Benchmark for Tl2SrO4 (Pnma)

Volume. Calculations give 14.36 Å³/atom with r2SCAN+rVV10, 14.52 Å³/atom with r²SCAN and 14.36 Å³/atom with HSE. Measurements give 14.27 Å³/atom (diffraction) and 14.30 Å³/atom (diffraction).